{"formula": "Rb2Cu2TiS4", "sg": "P42/mcm", "case": "Mg on Cu's site", "xc": "DD-RSH-CAM", "remark": "further charges may be stable", "(0/1-) CTL below the CBM [eV]": 1.09}
{"formula": "Zn3Pt2Mg2", "sg": "C2/m", "xc": "r2SCAN meta-GGA", "EFG V_zz (Pt) [×10²¹ V/m²]": -12.1, "(V_xx − V_yy)/V_zz at the Pt site": 0.15}
{"formula": "Ti3MnRu2", "sg": "P4/mmm", "xc": "r2SCAN meta-GGA", "AFM–PM transition temperature T_N [K]": 1200, "magnon bandwidth [meV]": 505, "fastest spin-wave speed [km s⁻¹]": 34, "minimum spin-wave velocity [km s⁻¹]": 23}
{"formula": "CrFe2Si", "sg": "Fm-3m", "xc": "r2SCAN meta-GGA", "total magnetic moment per atom [μ_B/atom]": 0.00, "experimental value": "saturation moment per atom = 0.5125 μB (polycrystal, 5 K, saturation magnetisation)"}